Simulation summary

- Sc5Ga3 (C2/m): r²SCAN maximum on-site magnetic moment 0.05 μB, μ_0M_s 0.02 T, unsigned degree of spin polarisation at EF 13 %
- K2ThO3 (C2/m): r²SCAN volume 19 A^3/atom
- monoclinic CsC3N3Se3 (C2/c): r2SCAN+rVV10 volume 23 A^3/atom
- UO2(OH) (Pna21): r2SCAN+rVV10 total magnetic moment per atom 0.0 μB per atom
- RbMn2AsS (Cmmm): r2SCAN+rVV10 volume 23 A^3/atom
- K3NbO4 (I-43m): PBE total magnetic moment per atom 0.0 μB per atom
- tetragonal Ag4NiMg4Ce (P4/m): r²SCAN crystal density 6.41 g cm⁻³, crystal binding energy relative to isolated atoms 2.82 eV/atom, Fermi-level density of states 0.57 per eV per atom
- tetragonal EuCaSi4 (I-4m2): r²SCAN crystal density 4.09 g cm⁻³, energy relative to the most stable decomposition products 9 meV/atom, crystal binding energy relative to isolated atoms 4.31 eV/atom, Fermi-level density of states 0.31 per eV per atom
- tetragonal MgCaSi (P4/nmm): PBE total magnetic moment per atom 0.0 μB per atom
- monoclinic AuCsSb (C2/m): r²SCAN volume 36 A^3/atom
- tetragonal FeTl3Cl5 (I422): PBEsol+DMFT at 600 K, paramagnetic largest DMFT instantaneous local moment m_inst along the spin quantisation axis 3.87 μB, maximum persistent local magnetic moment along one axis in the paramagnetic state (DMFT) 3.8 μB, Eg (DMFT, paramagnetic) 2.4 eV
- monoclinic BeAg2Cs2P2 (C2/m): HSE06 theoretical VBM–CBM gap 2.6 eV
- rhombohedral Au3Cs3Sb2 (R-3m), species: O2, start: crystal: r²SCAN energy released on O2 uptake 4.98 eV per molecule, relative mass taken up as O2 in the first step 1.9 %
- tetragonal CaLi2GeO4 (I-42m): derived from r2SCAN and from AFQMC on cohesion (with the RPA's size correction) volume-normalised AFQMC cohesive energy 0.464 eV/Å³
- hexagonal PbPdY (P-62m): PBE total magnetic moment per atom 0.0 μB per atom
- monoclinic KClO3 (P2_1/m): r²SCAN formation enthalpy -0.8 eV/atom [observed: formation enthalpy = -397.7 kJ/mol (298.15 K, National Bureau of Standards evaluation of thermochemical measurements)]
- RaBaFeWO6 (Cccm): r2SCAN+U theoretical VBM–CBM gap 1.8 eV
- monoclinic PdHgK2F6 (P2_1/c), transition: Néel: r2SCAN fit to orders, Monte Carlo Néel temperature from energy mapping 39 K
- ZnScGaO4 (R3m): r2SCAN+rVV10 crystal density 5.18 g cm⁻³, energy relative to the most stable decomposition products 39 meV/atom, crystal binding energy relative to isolated atoms 5.54 eV/atom
- monoclinic V2Cs4O7 (C2/m): r²SCAN crystal density 4.37 g cm⁻³, crystal binding energy relative to isolated atoms 4.93 eV/atom
- chalcopyrite AlAgTe2: HSE06 theoretical VBM–CBM gap 2.1 eV [observed: band gap = 2.27 eV]
- tetragonal Ni2ZrP2 (I4/mmm): r²SCAN crystal density 6.97 g cm⁻³, energy relative to the most stable decomposition products 101 meV/atom, crystal binding energy relative to isolated atoms 5.26 eV/atom, Fermi-level density of states 0.30 per eV per atom
- tetragonal RuNb2B2H (P4/mbm): r²SCAN crystal density 8.38 g cm⁻³, energy relative to the most stable decomposition products 55 meV/atom, crystal binding energy relative to isolated atoms 6.19 eV/atom, Fermi-level density of states 0.56 per eV per atom
- tetragonal NiCuO2 (I4_1/amd): r²SCAN volume 9 A^3/atom